How well do first-principles methods describe C20H22O4 (C2)?

Volume. Calculations give 8.82 Å³/atom with r²SCAN+rVV10. In the lab it is 9.49 Å³/atom (200 K, diffraction).